First-principles data

We ran GGA-PBEsol on RhAl2 [Fm-3m] and found that its bulk elastic modulus is 134 GPa. When Cu2SO3 [P21/c] ((010) plane strained biaxially by -0.8%) is calculated with r²SCAN, the mean atomic volume is 11 Å^3/atom. When Pu [Fddd] (+3.6% biaxial strain in the (010) plane) is calculated with r²SCAN, the lattice constant b is 5.393 Å, the density is 22.58 g/cm³, the mean NN distance is 2.419 Å, the shortest Pu nearest-neighbour distance is 2.419 Å, the maximum distance from Pu to its first-shell neighbors is 2.419 Å and the out-of-plane strain ε_⊥ for the (010) orientation is -3.263 %. In experiments on unstrained Pu (γ, face-centered orthorhombic, Fddd), the density is 17.14 g/cm³. We ran rVV10 on C6H8N2O2 [P21/c] (-2% biaxial strain in the (010) plane) and found that its mean atomic volume is 8 Å^3/atom. In the lab, unstrained C6H8N2O2 (P21/c) shows a volume of 9.31 Å³/atom (293 K, diffraction).